Calculated properties

At the HSE06+BSE level, Mg4SnSiO8 (space group P3m1, No. 156) shows a binding energy of the lowest zero-momentum exciton of 0.769 eV and an index of refraction n at a wavelength of 589 nm accounting for electron-hole attraction of 1.855.
According to r2SCAN+rVV10, Ca4As2BrI (space group R-3m, No. 166) has a conduction-band effective mass of 0.43 m_e.
At the LDA level, the zirconium platinum sulfide Zr2PtS6 (space group P-31m, No. 162) (+1% biaxial strain in the (0001) plane) shows a calculated minimum vertical band gap of 1.139 eV.
At the HSE06 level, the Fe-Co-Ni compound FeCo3Ni (space group Pmm2, No. 25) (remark: not the ground state) shows a density of electronic states g(E) within roughly 0.4 eV on either side of the Fermi level of 0.383 states/eV per atom, a spin polarization ratio near the Fermi energy of -2.78 % and a largest atomic spin magnetic moment of 3.159 μ_B.
Measurements on Bi2Se3 (R-3m) find a band gap of 0.3 eV (298 K). According to LDA, Bi2Se3 (space group P21/m) has a calculated minimum vertical band gap of 0.952 eV.
Experiment gives C24H16S2 (P21/c) at ambient pressure a volume of 10.14 Å³/atom (293 K, diffraction). At the PET-MAD-S 1.6+D3(BJ) (machine-learned potential) level, C24H16S2 (space group P21/c) (at 1 GPa) shows a mean atomic volume of 9.0 Å³ per atom.
According to r2SCAN, Ag2CoSiTe4 (space group I-42m, No. 121) (+0.8% biaxial strain in the (001) plane) has a magnetic moment of 0.37 Bohr magnetons per atom.
At the r2SCAN level, CuAl3As2S2 (space group P-4m2, No. 115) (on the lattice of CuAl3As2Se2) shows an average nearest-neighbor distance of 2.418 Å and a mean S-site bond distance (CN = 4) of 2.390 Å.
At the r2SCAN level, the Ni-Au-Sn compound NiAuSn8 (space group C222, No. 21) (-2% biaxial strain in the (001) plane) shows a mean atomic volume of 23.4 Å³ per atom.
At the HSE06 level, the nickel palladium silicide NiPdSi2 (space group P4mm, No. 99) shows a density of electronic states g(E) within roughly 0.2 eV on either side of the Fermi level of 0.219 states/eV per atom and a mean carrier speed at the Fermi energy of 7.962 10⁵ m/s.
According to PET-OMat-S (machine-learned potential), the barium manganese selenide Ba2MnSe4 (space group Fmmm, No. 69) (-1% uniaxial strain along [100]) (remark: not the ground state) has a mean atomic volume of 28.9 Å³ per atom.
At the PBEsol+DMFT level, the chromium molybdenum nitride CrMoN2 (space group P4/mmm, No. 123) (at 6 GPa) shows a largest long-lived d-shell local moment in the paramagnetic state of 2.157 μ_B and a maximum equal-time d-shell moment of 2.671 μ_B.
At the r2SCAN level, CdGaPSe (space group R3m) shows a C13 of 40.06 GPa, a C33 of 145.0 GPa, a C44 of 26.73 GPa, a Poisson's ratio from the Hill-averaged bulk and shear moduli of 0.293, a longitudinal sound speed in the polycrystalline material of 4.637 km s⁻¹ and a shear sound speed (polycrystalline) of 2.508 km s⁻¹.
According to PBEsol, the lead tin telluride Pb3SnTe4 (space group C2/m, No. 12) (+0.5% biaxial strain in the (001) plane) has a strain energy of 0.441 meV/atom and an average of the two in-plane principal stresses (tension taken as positive) of 0.436 GPa.
At the PBEsol level, KGdSeS (space group P2/m) shows a K_0 of 41 GPa.
At the PBEsol level, Al5P2As2Sb (space group R3m, No. 160) (remark: doubtful: the gap is so narrow that the bands may be inverted) shows a conduction-band effective mass of 0.32 m_e.
According to r2SCAN+SOC, the Au-Li compound AuLi4 (space group I4/m, No. 87) has a mean atomic volume of 15.8 Å³ per atom.
At the GAM level, the calcium bismuth indium sulfide Ca2BiInS5 (space group Cmc2_1, No. 36) shows a conduction-band effective mass of 0.33 m_e.
According to PBEsol, the Pd-Ga-Pb compound Pd2GaPb3 (space group Fmm2, No. 42) has a density of electronic states g(E) within roughly 0.2 eV on either side of the Fermi level of 0.415 states/eV per atom, a Voigt–Reuss–Hill shear modulus of 23.86 GPa, a VRH-averaged elastic modulus E of 65.22 GPa, a Poisson's ratio from the Hill-averaged bulk and shear moduli of 0.367, a longitudinal sound speed in the polycrystalline material of 3.107 km s⁻¹ and a shear sound speed (polycrystalline) of 1.424 km s⁻¹.
At the HSE06 level, ordered V3Sn0.5Ge0.5 (space group Pm-3, No. 200) shows a ΔH_f of -0.27 eV per atom.
According to LDA, Ag2Te2Se (space group C2/m, No. 12) (-4.5% biaxial strain in the (001) plane) has a density of electronic states g(E) within roughly 0.2 eV on either side of the Fermi level of 0.479 states/eV per atom.
At the evGW@r2SCAN level, MgSbTe2I (space group C2/m, No. 12) shows a calculated VBM–CBM gap of 2.12 eV.
At the SevenNet-l3i5 (machine-learned potential) level, the titanium indium bromide TiInBr6 (space group R-3, No. 148) (remark: without LO-TO splitting) shows an ω_max(Γ) of 197 cm-1.
According to LAK, the Ag-Cu-Co-Sn compound AgCuCoSn (space group Pmmm, No. 47) (+4.5% shear strain between [010] and [100]) has a density of electronic states g(E) within roughly 0.2 eV on either side of the Fermi level of 0.699 states/eV per atom, a mean carrier speed at the Fermi energy of 3.427 10⁵ m/s, a strain energy of 8.088 meV/atom and a σ_shear of 3.529 GPa.